First-principles data

compound	space group	case	functional	remark	theoretical bandgap energy [eV]	measured
Y2CoAl8 intermetallic	P4/mmm, tetragonal	pressurized to 10 GPa	rSCAN	-	0.00	-
HfZrN2Br2	-	sheet, +6% uniaxial strain in its plane, at right angles to a shortest lattice vector, other dimensions held	r²SCAN	-	2.13	-
mercury zinc telluride (HgZnTe2)	P3m1, trigonal	-	TPSS	doubtful: so small a gap may close between the k-points	0.09	-
BiSc3SeTe5	Cm, monoclinic	-	HSE06+D3(BJ)-ATM	-	1.08	-
Ga2SiO5	Pnma, orthorhombic	-	GGA-PBE	-	3.19	-
Cs2PtI6	Fm-3m	-1.2% biaxial strain in the (001) plane	HSE06@PBE	-	1.17	unstrained Cs2PtI6 (Fm-3m): optical gap = 1.3 eV (powder, UV-vis-NIR with integrating sphere)
CuPt-ordered Ga2PAs	-	+1.5% strain along [11-20], no Poisson relaxation	HSE06@PBE	-	1.35	unstrained Ga2PAs (alloy, F-43m): band gap = 2.0 eV (300 K)
TaCoCuAl intermetallic	P4mm, tetragonal	-	GGA-PBE	-	0.00	-
In5P4As	I-4m2	-	PBEsol+D3(BJ)	doubtful: the gap is so narrow that the bands may be crossed or inverted	0.12	-
Sn2GeSiO8	Cmmm, orthorhombic	-0.5% biaxial strain parallel to (010)	PBE0@PBE	-	4.16	-
zinc-blende GaAs	-	+1.5% biaxial strain parallel to (001)	GW (G₀W₀@PBE)	-	1.10	unstrained GaAs (sphalerite, F-43m): band gap = 1.43 eV (at Γ)
Fe5Ni3	Cmmm	-2.4% biaxial strain in the (100) plane	LDA	-	0.00	-